| compound | space group | system | theory | remark | average volume per atom [A^3/atom] | experimental value |
|---|---|---|---|---|---|---|
| orthorhombic CdHg3S3Te | Pmn21 | - | DFT (PBEsol) | - | 27.3 | - |
| trigonal BaO3Sr2 | P-3m1 | - | r2SCAN+D3(BJ) | - | 18.3 | - |
| CsRbKBi | F-43m | - | PET-MAD-S 1.6+D3(BJ) (machine-learned potential) | - | 42.2 | - |
| tetragonal Cd4Se5Sn | I4/mmm | - | MACE-MPA-0 (machine-learned potential) | - | 24.4 | - |
| hexagonal NbRuSi | P-6m2 | (10-10) biaxial strain, ε = +2% | MS1 | - | 15.0 | - |
| hexagonal BaCdCu | P-6m2 | - | vdW-DF2 | - | 32.8 | - |
| monoclinic ordered Zr0.5Ti0.5Se2 | P2/m | uniaxially strained by -2% along [010] | rVV10 | - | 24.0 | unstrained Zr0.5Ti0.5Se2 (P2/m): volume = 23.13 Å³/atom (diffraction) |
| monoclinic AsNb3Si5 | C2 | - | r2SCAN meta-GGA | - | 14.8 | - |
| SrPdCl4 | I4/mcm | - | HSE06 hybrid DFT | - | 25.8 | - |
| MgCdSi2Sb2As2 | C2 | - | DFT-LDA | - | 26.2 | - |
| tetragonal PtTa7 | I4/mmm | - | BLYP | - | 18.3 | - |
| trigonal Ba2H2Se | P-3m1 | at a pressure of 4 GPa | HSE06 hybrid DFT | - | 24.7 | - |
| tetragonal Ca4Cs2KRbSb4 | I4mm | uniaxially strained by -1% along [100] | DFT-LDA | - | 38.4 | - |
| orthorhombic BeHgTe3Zn | Imm2 | - | DFT (PBEsol) | - | 27.8 | - |
| orthorhombic Au2Pd3Sr | Cmmm | - | DFT (PBEsol) | - | 19.1 | - |
| tetragonal Co2Rh3 | I4/mmm | - | HSE06 hybrid DFT | doubtful | 13.3 | - |
| tetragonal SbTaTi2 | P4/mmm | - | TPSS | - | 17.8 | - |
| trigonal SnTe4Ti | P3m1 | - | DFT-LDA | - | 27.5 | - |
| cubic GaOSc3 | Pm-3m | - | SevenNet-l3i5 (machine-learned potential) | - | 16.4 | - |
| RuNi3Si8 | Pm-3m | +2.4% biaxial strain in the (001) plane | GFN1-xTB (tight binding) | - | 15.3 | - |
| zinc blende beryllium selenide | F-43m | (110) biaxial strain, ε = -1.6% | DFT-LDA | - | 16.1 | - |
| rhombohedral LaNOSr | R3m | - | vdW-DF2 | - | 19.4 | - |
| cubic Ir2MgTi | Fm-3m | - | DFT-LDA | - | 14.0 | - |
| tetragonal Ag2CsRbSe2 | P4mm | - | r2SCAN meta-GGA | - | 29.8 | - |
| orthorhombic ordered BaSn0.5Ge0.5 | Amm2 | (001) biaxial strain, ε = +1.5% | MACE-MPA-0 (machine-learned potential) | - | 37.4 | - |
| InGa2AlP4 | P-42m | - | GFN1-xTB (tight binding) | - | 22.9 | - |
| monoclinic GaLa4PS2 | P2/m | - | HSE06 hybrid DFT | - | 27.4 | - |
| cubic Mg3MnO4 | Pm-3m | - | DFT (PBEsol) | - | 9.7 | - |
| tetragonal F4La2Se2Sr | I4/mmm | - | r2SCAN+D3(BJ) | - | 18.9 | - |
| hexagonal NbZn2 | P6/mmm | - | WC | - | 14.9 | NbZn2 (P63/mmc): volume = 15.02 Å³/atom (diffraction) |
| trigonal HfS4Se2V2 | P-3m1 | - | r2SCAN+rVV10 | - | 20.3 | - |
| bcc niobium metal | - | (001) biaxial strain, ε = -2% | EAM (force field) | - | 17.8 | unstrained Nb (Im-3m): volume = 18.56 Å³/atom (diffraction) |